Calculations on an Ag interstitial (Agᵢ) in ZnInGaO₄ (R3m, rhombohedral) with r2SCAN with HSE06 band edges (remark: a lower state may be missing) yield a zero phonon line (electron capture at charge +2) of 2.13 eV, a relaxation energy (electron capture at charge +2) of 0.82 eV, a mean phonon energy (electron capture at charge +2) of 56 meV, a lower bound on the Huang Rhys factor (electron capture at charge +2) of 14.8, a classical barrier to nonradiative capture (electron capture at charge +2) of 0.52 eV and an emission width at 300 K (electron capture at charge +2) of 0.57 eV.
Calculations on interstitial Zn in bixbyite In2O3 (Ia-3) (with the pure elements as reservoirs) with rev-vdW-DF2 with HSE06 band edges (remark: a lower state may be missing; not checked against measurements) yield a formation energy with Fermi level in mid gap of -0.61 eV and a most stable charge with Fermi level in mid gap of 2 e.
Calculations on CaAg (Cmcm, orthorhombic) with RPBE (remark: not checked against measurements) yield an electron-phonon coupling constant λ of 0.221, a transport electron-phonon coupling constant λ_tr (along a) of 0.214, a transport electron-phonon coupling constant λ_tr (along b) of 0.206, a transport electron-phonon coupling constant λ_tr (along c) of 0.195 and a logarithmic average phonon energy ω_log of 9.30 meV.
With r²SCAN, we obtain for diffusion of the Al vacancy along the Σ5 (210)[001] symmetric tilt grain boundary in L12 Al3Sc (remark: not checked against measurements) a migration barrier (along [001]) of 0.71 eV, a migration barrier (along [1-20]) of 0.44 eV, a migration barrier in the easiest direction minus the bulk's of -0.61 eV and a migration barrier in the easiest direction minus the bulk's, plus the segregation energy of -1.47 eV.
Calculations on the gas-phase reaction SbMe2(iPr) → SbMe2 + iPr with ωB97M(2)//PBE0-D3(BJ) yield a bond dissociation enthalpy at 298 K of 232.2 kJ/mol.
With RPBE, we obtain for LiIrGa₂ (Fm3̄m, cubic) a lattice constant a of 6.143 Å. In experiments on LiIrGa2 (Fm-3m), a = 6.004 Å (diffraction).
Calculations on the reactant complex of the gas-phase oxidative addition RhCp(CO) + HI → RhHCpI(CO) (singlet) with PW6B95-D3(BJ)//ωB97X-D3(BJ) (remark: not checked against measurements) yield an enthalpy at 298 K relative to the separated reactants of -95.6 kJ/mol.
With LAK on r2SCAN geometries, we obtain for a Ga atom (bonded to 4 O; 3.97 Å from the defect) at interstitial H (charge -1; as H on metal; nearest metals Zn at 1.8 Å, In at 1.9 Å, Zn at 3.0 Å, Zn at 3.1 Å and In at 3.2 Å) in a-InGaZnO (In:Ga:Zn = 4:2:3) (remark: such values missed their lab check; a learned potential made the glass; usually not the lowest form at this charge) a quadrupole coupling C_Q of ⁷¹Ga of 13.7 MHz.